First-principles data

rhombohedral Rb3Mo2I9 (R3m, rhombohedral) by r2SCAN+rVV10 → highest magnetic moment on any atom 2.28 μ_B, volume magnetization μ_0M 0.12 T
monoclinic LaY3S6 (P2_1/m, monoclinic) by r2SCAN meta-GGA → average volume per atom 24.1 A^3/atom
monoclinic La2LuScO6 (P2_1/c, monoclinic) by DFT (PBE) → formation energy -3.48 eV atom⁻¹
orthorhombic MgCuP (Pnma, orthorhombic) by r2SCAN meta-GGA → formation energy -0.51 eV atom⁻¹
elpasolite Rb2NaGdF6 by DFT (PBE) → formation energy -3.27 eV atom⁻¹
monoclinic K2TlLa3Se6 (C2/m, monoclinic) by r2SCAN+rVV10 → average volume per atom 31.8 A^3/atom
orthorhombic Na2PdO2 (Immm, orthorhombic) by r2SCAN+rVV10 → density ρ 4.62 g cm⁻³, energy above the convex hull of competing phases -60 meV per atom, cohesive energy 3.73 eV atom⁻¹ [lab value: Na2PdO2 (orthorhombic): density = 4.6 g/cm³ (X-ray density, X-ray diffraction)]
tetragonal RbAlS2 (I-42d, tetragonal) by r2SCAN+rVV10 → calculated band gap 4.29 eV
hexagonal GdScBe2Si2 (P-6m2, hexagonal) by r2SCAN meta-GGA → elastic shear modulus 88.7 GPa, elastic modulus (E) 205 GPa
MgIn2Se4 (Fd-3m) by GW (G₀W₀@r2SCAN) → calculated band gap 2.08 eV
PdSn2 (I41/acd) by r2SCAN meta-GGA → elastic shear modulus 30 GPa, elastic modulus (E) 82 GPa
tetragonal LiPtAuZn (I4/mmm, tetragonal) by r2SCAN+rVV10 → average volume per atom 14.2 A^3/atom
CaMgNi4 (F-43m) by r2SCAN meta-GGA → average volume per atom 14.0 A^3/atom
Cr2H3(NH2)3 (R3m) by r2SCAN+rVV10 → formation energy -0.30 eV atom⁻¹
monoclinic K2Pb2S3 (C2/c, monoclinic) by r2SCAN+rVV10 → formation energy -0.96 eV atom⁻¹
rhombohedral LiSnF3 (R3m, rhombohedral) by r2SCAN meta-GGA → density ρ 4.53 g cm⁻³, energy above the convex hull of competing phases 13 meV per atom, cohesive energy 4.17 eV atom⁻¹
AgTaF6 (Fm-3m) by DFT (PBE) → average volume per atom 21.8 A^3/atom [lab value: AgTaF6 (P42/mcm): volume = 14.98 Å³/atom (diffraction)]
Ba2Pt2Ge (C2/c), no spin by DFT (PBE) → average volume per atom 26.2 A^3/atom
rhombohedral RbLuMg2Se4 (R-3m, rhombohedral) by r2SCAN+rVV10 → formation energy -1.68 eV atom⁻¹
rhombohedral Na2DyScSe4 (R-3m, rhombohedral) by the Hubbard-I limit (on PBEsol, with multiplets scaled to measurement) → f-ion valence in the Hubbard-I approximation 3, energy cost of promoting an electron from the occupied bands into the f states within Hubbard-I 3.5 eV
SrBiO2Cl (Cmcm), (010) surface by r2SCAN+rVV10 → surface energy γ 0.48 J/m²
tetragonal Nb2ReB2 (P4/mbm, tetragonal) by r2SCAN meta-GGA → energy above the convex hull of competing phases -47 meV per atom, cohesive energy 7.29 eV atom⁻¹
orthorhombic KCoN (Pnma, orthorhombic) by r2SCAN meta-GGA → net magnetization 0.00 μ_B/atom
KAgF2 (R-3m) by HSE06 hybrid DFT → calculated band gap 3.74 eV
RbIF4 (I4/mcm) by r2SCAN meta-GGA → formation energy -2.04 eV atom⁻¹
RuIrF6 (R-3) by r2SCAN meta-GGA → net magnetization 0.12 μ_B/atom
Sr2MnNbO6 (I4/mmm) by r2SCAN meta-GGA → highest magnetic moment on any atom 3.19 μ_B, volume magnetization μ_0M 0.00 T, energetic preference for ferromagnetism over the lowest-lying alternative ordering -18.1 meV per magnetic atom
orthorhombic CaLu2HfO6 (Pmn2_1, orthorhombic) by r2SCAN meta-GGA → formation energy -3.65 eV atom⁻¹
orthorhombic LaNiMn2O6 (Immm, orthorhombic) by r2SCAN meta-GGA → net magnetization 0.00 μ_B/atom
monoclinic Mn2VO3(PO4) (Cm, monoclinic) by r2SCAN+U fit to orders → magnon band width W_mag (fit to spin configurations) 12 meV, Curie-Weiss temperature from energy mapping 70 K, D_sw (energy-mapping method) 20 meV Å²
trigonal Nb7Si2O11 (P-3m1, trigonal) by DFT (PBEsol) → formation energy -2.23 eV atom⁻¹
orthorhombic CsAuAs (Cmce, orthorhombic) by r2SCAN meta-GGA → average volume per atom 37.3 A^3/atom